DFT results

| formula | space group | system | theory | remark | result | experiment |
|---|---|---|---|---|---|---|
| Li₂Ba₂SbBi | P6̄m2 | - | GGA-PBEsol | - | mean electron effective mass 0.32 m_e | - |
| Fe₂YMg₂ | I4/mmm | - | WC | - | computed band gap 0.00 eV | - |
| NbTlO₄ | P2/c | - | HSE | - | computed band gap 3.62 eV | - |
| TaNb2IrNi2 | I4/mmm | - | HISS | - | density of states within about 0.4 eV of the Fermi level 0.634 states/eV per atom; energy of mixing from Nb3IrNi2 and Ta3IrNi2 in the P4/mmm structure -6.166 meV/atom | - |
| LaZrPd2Ge2 | P-3m1 | - | SevenNet-0 (machine-learned potential) | without LO-TO splitting | highest zone-center phonon frequency 187 cm-1 | - |
| Zn₅MgS₂Se₄ | Cm | uniaxially strained by -0.5% along [001] | optB86b-vdW | - | computed band gap 1.54 eV | - |
| SnMg₂S₃O | Cm | - | r²SCAN | - | density 3.090 g/cm³; mean distance to the nearest neighbour 2.237 Å; lattice constant a 14.47 Å; lattice constant b 3.652 Å; lattice constant c 5.802 Å; β of the conventional cell 101.6 ° | - |
| Cu₃PS₄ | Pmn2₁ | under biaxial strain of -1.5% in the (010) plane | PET-OMAD-S (machine-learned potential) | - | volume 16.5 Å³/atom | unstrained Cu3PS4 (Pmn21): volume = 17.52 Å³/atom (diffraction) |